Within HSE06@PBE, B3N2As (I-4m2, No. 119) is found to have a theoretical minimum direct energy gap of 1.825 eV.
Within GW (G0W0 from PBEsol), B2PSb (P-4m2, No. 115) (at 8 GPa) is found to have a theoretical minimum direct energy gap of 1.144 eV.
Experimentally, ZnF2 (P42/mnm) at ambient pressure has a band gap of 7.0 eV. Within GLLB-SC, rutile ZnF2 (P42/mnm, No. 136) (at 16 GPa) is found to have a theoretical minimum direct energy gap of 6.710 eV.
In experiments on unstrained ZnSe (zincblende, F-43m), the band gap is 2.71 eV (300 K). Within LDA (VWN), zinc-blende ZnSe (-1% biaxial strain in the (001) plane) is found to have a theoretical minimum direct energy gap of 1.118 eV.
Measurements on BN (hexagonal (h-BN), P63/mmc) find a smallest direct gap of 6.45 eV (film, doped, 300 K, photocurrent excitation spectroscopy). Within GFN1-xTB (tight binding), zinc-blende BN (+2% biaxial strain in the (110) plane) is found to have a theoretical minimum direct energy gap of 9.133 eV.
Experimentally, unstrained CaS (NaCl type, Fm-3m) has a smallest direct gap of 5.34 eV (single crystal, 2 K, direct gap at X point). rock-salt CaS (Fm-3m) (+1.6% biaxial strain in the (111) plane, other dimensions held) was studied in GW (G0W0 from LDA), where its theoretical minimum direct energy gap equals 5.026 eV.
Within LDA, ScGaAlN3 (I4mm, No. 107) is found to have a theoretical minimum direct energy gap of 0.697 eV.
In experiments on GaN (P63mc), the band gap is 3.5 eV (wurtzite, 300 K). wurtzite GaN was studied in LDA, where its theoretical minimum direct energy gap equals 1.974 eV.
Within PBE0@PBE, AlB2N3 (I-4m2, No. 119) (+0.8% biaxial strain in the (001) plane) is found to have a theoretical minimum direct energy gap of 5.604 eV.
Experimentally, unstrained SiC (cubic, F-43m) has a smallest direct gap of 6.0 eV (300 K). 3C-SiC (-1% uniaxial strain along [110]) was studied in GW (G0W0 from PBE), where its theoretical minimum direct energy gap equals 5.530 eV.
Within HSE06@PBE, BaAlGeH (P3m1, No. 156) is found to have a theoretical minimum direct energy gap of 1.718 eV.
Measurements on unstrained AlAs (zinc blende, F-43m) find a smallest direct gap of 2.9 eV (photoresponse of surface barrier contact). Within GW (G0W0 from PBE), zinc-blende AlAs (F-43m) (-1.5% uniaxial strain along [110]) is found to have a theoretical minimum direct energy gap of 2.671 eV.